When ZnAuY [No. 62] is calculated with r2SCAN, the volume is 20 Å³/atom.
When CdNi4Hf [No. 216] is calculated with SevenNet-l3i5 (machine-learned potential), the bulk modulus is 195 GPa.
When Cs3SeO4F [No. 140] is calculated with SevenNet-0 (machine-learned potential), the lowest optical phonon at the zone centre (negative if imaginary) is 28.20 cm⁻¹.
We ran LDA on Sn2TeSe6 [No. 162] (remark: doubtful: it includes the strain energy of another functional's geometry) and found that its formation energy is -0.2 eV/atom.
When Pt2ZnGe2 [P-3m1] (at 8 GPa) is calculated with HSE06, the density of states within about 0.2 eV of the Fermi level is 0.213 states/eV per atom.
We ran PET-MAD-S 1.6 (machine-learned potential) on Al3In2P4Sb [No. 8] and found that its volume is 24 Å³/atom.
We ran HSE06 on anti-ThCr2Si2-type BiDy2O2 (pressure: 2.5 GPa) and found that its net magnetic moment is 2.0 μB/atom.
We ran HSE06@PBE on an ultrathin sheet of cadmium(II) bromide (CdBr2) (using the CdCl2 cell parameters) and found that its electron affinity is 3.3 eV.
We ran r²SCAN+rVV10 on HfGa2CdO6 [No. 187] (remark: doubtful: it includes the strain energy of another functional's geometry) and found that its formation energy is -2.0 eV/atom.
We ran LDA on Sn2Ru [No. 140] and found that its density of states within about 0.2 eV of the Fermi level is 0.673 states/eV per atom.
We ran MS-PBEl on K3BrI2 [No. 44] and found that its mean electron effective mass is 0.50 m_e.
When Pd6AlSn [Amm2] is calculated with r2SCAN, the volume is 15 Å³/atom.
When Hf2CoPd3Ge3 [Amm2] is calculated with PBEsol, the formation energy is -0.6 eV/atom.
When C16H24Cl2N2O4 [No. 2] (-1% (001) biaxial strain) is calculated with HSE06+D3, the lattice constant a is 5.151 Å, the lattice constant b is 8.644 Å, the lattice constant c is 10.38 Å, the density is 1.521 g/cm³, the mean distance to the nearest neighbour is 1.149 Å and the shortest distance from O to its first shell of neighbours is 1.239 Å. Measurements on C16H24Cl2N2O4 (P-1) find a = 5.124, b = 8.706, c = 10.451 Å (on the paper's own axes).
When GeSnTe4 [No. 36] is calculated with rev-vdW-DF2, the formation energy is -0.1 eV/atom.
When Y3FeIn5 [P-62m] is calculated with PBEsol (remark: not the ground state), the transverse speed of sound in a polycrystal is 2.410 km/s and the elastic Debye temperature is 280.8 K.
When Ag4NiPt5 [No. 123] is calculated with AM05, the net magnetic moment is 0.1 μB/atom.
We ran BEEF-vdW on Cu3MoTi3 [No. 160] (remark: doubtful: it includes the strain energy of another functional's geometry) and found that its formation energy is 0.1 eV/atom.
We ran DD-r²SCANH on Mg6GeO8 [No. 225] (-0.8% (001) biaxial strain) and found that its calculated band gap is 8.1 eV.
When Rb2TlBr3 [Immm] is calculated with r2SCAN, the formation energy is -1.7 eV/atom.
When Pb2ZrSnO6 [Pm] (-0.75% biaxial strain in the (001) plane) is calculated with r2SCAN, the energy relative to the unstrained cell is 1.377 meV/atom and the mean in-plane stress, positive in tension is -1.822 GPa.
When IrFeYSi2 [No. 119] (-1% (001) biaxial strain) is calculated with r2SCAN, the volume is 15 Å³/atom.
We ran r2SCAN on Zr2HfN [No. 36] (-1.5% (010) biaxial strain) and found that its lattice constant a is 3.184 Å, its lattice constant b is 17.20 Å, its lattice constant c is 5.121 Å, its density is 8.879 g/cm³, its mean distance to the nearest neighbour is 2.229 Å and its shortest distance from N to its first shell of neighbours is 2.175 Å.
When Cu2Rh5Mn [No. 139] is calculated with MACE-MPA-0 (machine-learned potential), the volume is 14 Å³/atom.